DFT results

K2SrZn2S4 [C2/m] by HSE06 => volume per atom 26.0 A^3/atom
MoRh2Cu [I4/mmm] by r²SCAN => volume per atom 13.7 A^3/atom
VRu3Te6 [R-3] by BEEF-vdW => volume per atom 23.2 A^3/atom
Hf2FePtSb2 [I-42d] by LDA => volume per atom 19.2 A^3/atom
In2CrO6 [I-42m] by GGA-PBEsol => volume per atom 12.2 A^3/atom
MgAu4CuAl2 [R-3m] by GGA-PBEsol => volume per atom 15.7 A^3/atom
CdCl2 [R-3m] by SevenNet-l3i5+D3(BJ) (machine-learned potential) => volume per atom 24.9 A^3/atom [observed: volume = 24.94 Å³/atom (diffraction)]
Mn2Co8Al5In [P2/m] by GGA-PBEsol => volume per atom 11.7 A^3/atom
Rb2LaOsO6 [Fm-3m] by MACE-MPA-0 (machine-learned potential) => volume per atom 16.1 A^3/atom
Y3AlSe2 [Immm] by r²SCAN-L => volume per atom 24.9 A^3/atom
CuAl2Se4 [I-42m] by PET-OMat-S (machine-learned potential) => volume per atom 23.9 A^3/atom
V2SnO6 [Cm] by MACE-MPA-0 (machine-learned potential) => volume per atom 11.8 A^3/atom
In3GaP3Sb [Amm2] by GGA-PBEsol => volume per atom 26.1 A^3/atom
CrNbF6 [P4/mmm] by GGA-PBEsol => volume per atom 15.7 A^3/atom [observed: CrNbF6 (I4/mmm): volume = 16.22 Å³/atom (293 K, diffraction)]
LaNi4Si2 [I4/mcm] by GGA-PBEsol => volume per atom 13.7 A^3/atom
Ca2Bi2O4IBr [Pm] by MACE-MPA-0+D3(BJ) (machine-learned potential) => volume per atom 20.7 A^3/atom